Calculated properties

rhombohedral Mo₂P₂O [R3̄m, No. 166] | BLYP | ΔEf -0.59 eV/atom
tetragonal VHfO₄ [P4̄2₁m, No. 113], m/n superlattice, m = 2, n = 2 | SevenNet-0 (machine-learned potential) | V/N 11.6 Å^3/atom
hexagonal TiZrCl₂F₂ [P6̄m2, No. 187], m/n superlattice, m = 1, n = 1 | SCAN (remark: doubtful: it includes the strain energy of another functional's geometry) | ΔEf -2.09 eV/atom
tetragonal AlPt₄La₂GeSi₂ [P4mm, No. 99], m/n superlattice, m = 1, n = 1 | optB88-vdW (remark: doubtful: it includes the strain energy of another functional's geometry) | ΔEf -1.03 eV/atom
anatase TiO2 [I41/amd] | GW (G0W0 from PBE) | computed electronic band gap 3.60 eV; vs observed: optical gap = 3.2 eV (the edge, not the first allowed direct transition, at room temperature, by optical absorption)
tetragonal PtNiCo₂Fe₂ [P4mm, No. 99], m/n superlattice, m = 1, n = 1 | PBE (remark: doubtful: it includes the strain energy of another functional's geometry) | ΔEf -0.01 eV/atom
CdCl₂, nanosheet, bilayer, 0° twist, Cl over deeper-lying Cl | PBE+D3(BJ) | EA 4.19 eV
InGaSSe, sheet, two layers, parallel, Se over a hollow | r2SCAN+D3(BJ) (remark: doubtful) | EA 4.76 eV
PtSe₂, nanosheet, 2L, parallel orientation, Se eclipsing Se | r2SCAN+rVV10 | EA 4.61 eV
Ag [Fm-3m] | PET-OMAD-S (machine-learned potential) | V/N 16.6 Å^3/atom; vs observed: volume = 16.87 Å³/atom (diffraction)
BiAsSe₂Te, nanosheet, double layer, interlayer rotation 180°, Te at the Bi top site | PBE+D3(BJ) | interlayer binding energy Eb of the two sheets 0.412 J m⁻²
trigonal NbZrTaN₃ [P3m1, No. 156] | r2SCAN | density of states within about 0.4 eV of the Fermi energy 0.391 states/eV per atom
cubic Zn₄MgHf [F4̄3m, No. 216], m/n superlattice, m = 1, n = 1 | PBE | V/N 16.6 Å^3/atom
orthorhombic SnAlNi₂Cu₃Ag [Pmm2, No. 25], m/n superlattice, m = 2, n = 2 | PBEsol | ΔEf -0.11 eV/atom
triclinic Ta₂LuLaO₈ [P1̄, No. 2], m/n superlattice, m = 2, n = 2 | SevenNet-0 (machine-learned potential) | K0 137 GPa
Ba2TaSnO6 [P4/mmm], 1 + 1 superlattice | PBEsol | computed electronic band gap 0.00 eV